We ran DFT (LDA) on rhombohedral Co₄NbTa [R-3m, rhombohedral] (no spin) and found that its average DOS within approximately ±0.4 eV of the Fermi level is 1.483 states/eV per atom.

When monoclinic NiCo₂RuSi₈ [C2/m, monoclinic] (at 12 GPa) is calculated with DFT (LDA), the average DOS within approximately ±0.4 eV of the Fermi level is 0.332 states/eV per atom.

When CoNi3Si8 [Cmmm] is calculated with DFT-PBEsol, the average DOS within approximately ±0.4 eV of the Fermi level is 0.207 states/eV per atom.

We ran DFT-PBEsol on monoclinic Pb₅Si₆ [C2/c, monoclinic] (at 6 GPa) and found that its average DOS within approximately ±0.4 eV of the Fermi level is 0.455 states/eV per atom.

When trigonal Ta₆CN₂ [P-31m, trigonal] (P-31m order with 67% unlike pairs) is calculated with rSCAN, the average DOS within approximately ±0.4 eV of the Fermi level is 0.304 states/eV per atom.

We ran r²SCAN+rVV10 on WMo7Ir5Pt3 [Pm] (+2% uniaxial strain along [001], other dimensions held) and found that its average DOS within approximately ±0.4 eV of the Fermi level is 0.577 states/eV per atom, its strain energy is 9.958 meV atom⁻¹ and its uniaxial tensile stress (negative in compression) is 10.60 GPa.

When orthorhombic Mo₃NbS₈ [Imm2, orthorhombic] (+2.4% biaxial strain in the (010) plane, other dimensions held) is calculated with GFN1-xTB (tight binding), the average DOS within approximately ±0.4 eV of the Fermi level is 0.329 states/eV per atom, the strain energy is 11.04 meV atom⁻¹ and the average in-plane normal stress (+ tensile, − compressive) is 3.897 GPa.

We ran DFT-PBE on orthorhombic Nb₈C₅N [Cmmm, orthorhombic] and found that its average DOS within approximately ±0.4 eV of the Fermi level is 0.415 states/eV per atom.

When Mo3ReS4Se4 [P-6m2] is calculated with PBE+D3(BJ), the average DOS within approximately ±0.4 eV of the Fermi level is 0.248 states/eV per atom, the spin polarization near the Fermi level is 18.11 % and the highest spin moment of any atom is 0.410 Bohr magnetons.

When orthorhombic Ni₂Co₄Hf₃Si₆ [F222, orthorhombic] is calculated with DFT-PBE, the average DOS within approximately ±0.4 eV of the Fermi level is 0.621 states/eV per atom.

When monoclinic VNaO₂ [C2/m, monoclinic] (+2.4% biaxial strain in the (100) plane) is calculated with DFT-PBEsol, the average DOS within approximately ±0.4 eV of the Fermi level is 0.596 states/eV per atom, the highest spin moment of any atom is 1.471 Bohr magnetons, the strain energy is 8.458 meV atom⁻¹ and the average in-plane normal stress (+ tensile, − compressive) is 5.679 GPa. In experiments on unstrained VNaO2 (C2/m), the ordered moment is 0.98 μB (powder, for V).

When monoclinic RuAl₂BaO₆ [P2₁/m, monoclinic] is calculated with DFT-PBE, the average DOS within approximately ±0.4 eV of the Fermi level is 0.362 states/eV per atom, the spin polarization near the Fermi level is 34.96 % and the highest spin moment of any atom is 1.518 Bohr magnetons.

When Sn6C [P-31c] is calculated with rev-vdW-DF2 (remark: doubtful), the average DOS within approximately ±0.4 eV of the Fermi level is 0.518 states/eV per atom.

We ran DFT-PBE on rhombohedral Zr₃HfSe₈ [R-3m, rhombohedral] (at 7.5 GPa) (remark: doubtful) and found that its average DOS within approximately ±0.4 eV of the Fermi level is 0.444 states/eV per atom.

We ran DFT-r2SCAN on orthorhombic TaMo₂TiS₈ [Pmm2, orthorhombic] and found that its average DOS within approximately ±0.4 eV of the Fermi level is 0.443 states/eV per atom.

When HfV2H4 [I41/a] (-2% biaxial strain in the (100) plane) is calculated with DFT-PBE, the average DOS within approximately ±0.4 eV of the Fermi level is 0.476 states/eV per atom, the strain energy is 5.368 meV atom⁻¹ and the average in-plane normal stress (+ tensile, − compressive) is -5.160 GPa.

When Mo6C5 [C2/m] is calculated with DFT (LDA), the average DOS within approximately ±0.4 eV of the Fermi level is 0.570 states/eV per atom.

When Cr4AlS8 [F-43m] (on the lattice of Mo4AlS8) is calculated with BLYP, the average DOS within approximately ±0.4 eV of the Fermi level is 0.532 states/eV per atom, the spin polarization near the Fermi level is 21.49 % and the highest spin moment of any atom is 2.301 Bohr magnetons.

We ran TPSS on cubic NbHf₃S₈ [Pm-3m, cubic] (at 4.5 GPa) (remark: doubtful: the average over energy may be far from the value at the Fermi level itself, and can even change the other way) and found that its average DOS within approximately ±0.4 eV of the Fermi level is 0.470 states/eV per atom.

When trigonal Hg₆SeTe₅ [P-3m1, trigonal] is calculated with DFT-PBE, the average DOS within approximately ±0.4 eV of the Fermi level is 0.429 states/eV per atom.

We ran DFT-PBEsol on monoclinic NbTaHf₆C₈ [C2/m, monoclinic] (-4.5% biaxial strain in the (001) plane, other dimensions held) and found that its average DOS within approximately ±0.4 eV of the Fermi level is 0.220 states/eV per atom, its strain energy is 116.3 meV atom⁻¹ and its average in-plane normal stress (+ tensile, − compressive) is -37.50 GPa.

When rhombohedral AgNi₃Li₃O₈ [R-3m, rhombohedral] (at 5 GPa) is calculated with DFT-PBEsol, the average DOS within approximately ±0.4 eV of the Fermi level is 0.519 states/eV per atom, the spin polarization near the Fermi level is 49.00 % and the highest spin moment of any atom is 0.574 Bohr magnetons.

We ran WC on orthorhombic niobium hemicarbide [Pnma, orthorhombic] (-0.8% uniaxial strain along [010]) and found that its average DOS within approximately ±0.4 eV of the Fermi level is 0.431 states/eV per atom.

We ran PW91 on monoclinic Ti₅Hf₃N₈ [P2/m, monoclinic] (+3% biaxial strain in the (001) plane) and found that its average DOS within approximately ±0.4 eV of the Fermi level is 0.421 states/eV per atom.